1. AgAuF4 (silver tetrafluoroaurate) (I4/mcm), (001) in-plane biaxial strain of +2%: PET-OMat-S+D3(BJ) (machine-learned potential) strain energy 1.840 meV/atom, mean in-plane stress (negative in compression) 0.941 GPa
2. TiSi2O6 (C222): PW91 cell volume per atom 16.0 Å³/atom
3. KLaSn2O6 (P4/mmm), (100) in-plane biaxial strain of +0.8%: DFT-PBEsol c-axis lattice parameter 8.241 Å, ρ_calc 6.268 g/cm^3, average nearest-neighbour interatomic distance 2.194 Å, min. La–1NN distance 2.686 Å, distance from La to its farthest first-shell neighbor 2.867 Å, strain along the (100) plane normal -0.452 %
4. BaTe2 (barium ditelluride) (I4/mcm): DFT-PBE cell volume per atom 39.8 Å³/atom
5. ZrPtNi2Si4 (Pm), +4.5% shear strain between [010] and [001]: rSCAN DOS near EF (about ±0.2 eV) 0.368 states/eV per atom
6. GeS (germanium monosulfide) (R3m): optB88-vdW cell volume per atom 21.6 Å³/atom [experiment: GeS (Pnma): volume = 20.48 Å³/atom (diffraction)]
7. Mg2Cu3Si-type Mn2Co3Ge: DFT-PBE net spin moment 1.89 μB/atom
8. Sr2ZrNbO6 (P4/mmm): WC (remark: doubtful: it includes the strain energy of another functional's geometry) formation energy from the elements -3.25 eV/atom
9. cobalt aluminate spinel, in the CoFe2O4 lattice: DFT-PBEsol (remark: doubtful) net spin moment 0.43 μB/atom
10. ZrSiC2 (R3m): GW (G₀W₀@PBEsol) calculated Eg 1.39 eV
11. Sb2AsPO10 (C2), uniaxial [001] strain of -0.75%: DFT-PBE strain energy 0.645 meV/atom, σ (uniaxial, tension positive) -1.673 GPa
12. NaLiC2 (C2/c), +1.5% biaxial strain in the (001) plane: DFT-PBEsol calculated Eg 3.37 eV
13. Sr2ZrTiO6 (P4/mmm): DFT-PBE (remark: doubtful) hole effective mass (harmonic mean over directions) 1.323 m_e
14. ordered In0.5Al1.5O3 (Cm): RPBE (remark: doubtful: it includes the strain energy of another functional's geometry) formation energy from the elements -2.28 eV/atom
15. Zn4SSe2Te (P3m1), (0001) in-plane biaxial strain of +0.8%: GLLB-SC hole effective mass (harmonic mean over directions) 0.307 m_e
16. B2 W0.5Mo0.5 (Pm-3m): WC calculated Eg 0.00 eV
17. 3C-silicon carbide (F-43m), (001) in-plane biaxial strain of -1%: DFT-PBE (remark: without LO-TO splitting) highest Γ-point phonon frequency 789 1/cm [experiment: unstrained SiC (3C (zinc blende), F-43m): highest zone-centre phonon = 797.5 cm⁻¹ (292 K, FTIR reflectance)]
18. SnGeTe2 (Cm), +1.2% shear strain between [001] and [010]: DFT-PBEsol strain energy 0.484 meV/atom, stress in shear 0.451 GPa
19. SiO2 (P6222), +3% biaxial strain in the (10-10) plane: GLLB-SC calculated smallest valence-to-conduction band gap at the same k-point 9.428 eV [experiment: unstrained SiO2 (P42/mnm): optical gap = 8.75 eV (single crystal, 290 K, optical absorption threshold)]
20. Al4Se3Te3 (P2/m): PBE+D3(BJ) cell volume per atom 23.8 Å³/atom
21. sinoite (disilicon dinitride oxide), uniaxial [100] strain of +1%: HSE06@PBE calculated smallest valence-to-conduction band gap at the same k-point 6.308 eV
22. zinc-blende boron phosphide (F-43m), biaxially strained by +2.25% in the (001) plane, cell otherwise fixed: DFT (LDA) ⟨ε∞⟩ 9.228 [experiment: unstrained BP (zinc-blende, F-43m): electronic permittivity = 8.2]
23. Pb2MnHgO4 (P4/mmm): vdW-DF-C09 maximum atom-resolved spin moment 2.498 Bohr magnetons
24. RuFe3N (C2): hybrid DFT (HSE06) maximum atom-resolved spin moment 3.048 Bohr magnetons